Calculated properties

ordered TiGa0.5Al0.5 [P4/mmm, #123] / rVV10 (remark: doubtful: it includes the strain energy of another functional's geometry) / formation energy from the elements: -0.4 eV atom⁻¹
A-type Y2O3 [P-3m1], at 10 GPa / GGA-PBE / cell parameter a: 3.618 Å / c-axis length: 5.685 Å / calculated density: 5.817 g/cm3 / ⟨d_NN⟩: 2.242 Å / shortest Y–neighbor distance in the first coordination shell: 2.174 Å / maximum distance from Y to its first-shell neighbors: 2.515 Å [observed: Y2O3 (bixbyite, Ia-3) at ambient pressure: density 5.04 g/cm³]
perovskite potassium magnesium fluoride, uniaxial strain ε = +3% along [110] / GW (G0W0 from PBE) / theoretical bandgap energy: 11.2 eV
hafnium diselenide, freestanding sheet, keeping the TiSe2 lattice / r2SCAN meta-GGA / ionization potential (IP): 5.3 eV
PtPdSi2 [Pmc21], -3% biaxial strain in the (001) plane / GGA-PBE / average volume per atom: 15 Å³ per atom
Zn6S3SeTe2 [P3m1, #156], (0001)-plane biaxial strain: +0.8% / GGA-PBEsol / harmonic mean of the directional hole effective masses: 0.291 m_0 / E_strained − E_unstrained: 0.880 meV/atom / average of the two in-plane principal stresses (tension taken as positive): 0.972 GPa
indium monotelluride [Fm-3m, #225], (001)-plane biaxial strain: -0.5% / DFT-LDA / theoretical bandgap energy: 0.0 eV [observed: unstrained InTe (tetragonal TlSe-type, I4/mcm): band gap 0.4 eV (77 K, scanning tunnelling spectroscopy)]
B2 MnPt [Pm-3m] / WC (remark: not the ground state) / largest single-site spin moment (m_max): 3.849 Bohr magnetons [observed: MnPt (P4/mmm): ordered moment 4.3 μB (powder, for Mn, 295 K, neutron diffraction)]
NaBiS2 [Fdd2] / r2SCAN meta-GGA / theoretical lowest direct bandgap: 1.600 eV [observed: NaBiS2 (alloy, Fm-3m): band gap 1.4 eV (nanostructure, optical absorption)]
rutile TiO2 [P42/mnm] / GW (G0W0 from PBE) / theoretical lowest direct bandgap: 3.169 eV [observed: smallest direct gap 3.2 eV (rutile)]
Fe3ReN [Pm-3m, #221] / optB88-vdW (remark: doubtful: it includes the strain energy of another functional's geometry) / formation energy from the elements: 0.0 eV atom⁻¹
TaHgO3 [Pm-3m, #221] / SevenNet-0 (machine-learned potential) / bulk modulus K: 175 GPa
NbSn2Te6 [C2/m] / optB88-vdW (remark: doubtful: the average over energy may be far from the value at the Fermi level itself, and can even change the other way) / DOS within ~0.2 eV of E_F: 0.469 states/eV per atom
tetragonal silver iodide, (001)-plane biaxial strain: +3% / GW (G0W0 from PBE) / theoretical lowest direct bandgap: 2.160 eV [observed: unstrained AgI (P63mc): band gap 2.8 eV]
In2CaTe4 [I-4, #82] / GGA-PBEsol / Debye characteristic temperature from elastic data: 111.0 K
MoSnS4 [P-6m2, #187], +2% biaxial strain parallel to (0001), zero out-of-plane strain / PBE+D3(BJ) / ⟨d_NN⟩: 2.522 Å / shortest Mo–neighbor distance in the first coordination shell: 2.475 Å / maximum distance from Mo to its first-shell neighbors: 2.475 Å
CaCdBr4 [P2/m], +3% uniaxial strain along [001] / PBE+D3(BJ) / lowest zone-center optical phonon frequency (negative if imaginary): 47.20 cm-1 / one-third of the trace of the high-frequency dielectric tensor: 3.672
ordered W0.5Mo0.5Ru3 [P-6m2, #187] / MACE-MPA-0 (machine-learned potential) / bulk modulus K: 323 GPa
NiIr2 [P-3m1, #164] / r2SCAN meta-GGA / theoretical bandgap energy: 0.0 eV
SnHf2GeO8 [Cmm2, #35] / GGA-PBEsol / formation energy from the elements: -2.6 eV atom⁻¹
wurtzite ZnO [P63mc] / GGA-PBEsol / arithmetic mean of the Voigt and Reuss shear moduli: 40.83 GPa / VRH-averaged elastic modulus E: 112.0 GPa / second-order elastic constant C11: 204.0 GPa / second-order elastic constant C12: 123.8 GPa / second-order elastic constant C13: 108.9 GPa [observed: shear modulus 46.8 GPa (zincite, 298 K, isotropic average), Young's modulus 129 GPa (approximate, value used for microwire), C11 207 GPa (wurtzite, 298 K), C12 117.7 GPa (wurtzite, 298 K), C13 105.1 GPa (zincite, single crystal, 298 K)]
Al3As2Sb [I-4m2, #119] / PET-OMAD-S (machine-learned potential) (remark: without LO-TO splitting) / top zone-centre optical mode: 359 cm-1
PtCu3 [Pm-3m, #221] / r2SCAN meta-GGA (remark: doubtful) / Fermi-surface average of v_F: 6.544 10⁵ m/s
TiZrHfTe6 [P3m1, #156], (0001)-plane biaxial strain: +1.5% / r2SCAN meta-GGA / DOS within ~0.2 eV of E_F: 0.305 states/eV per atom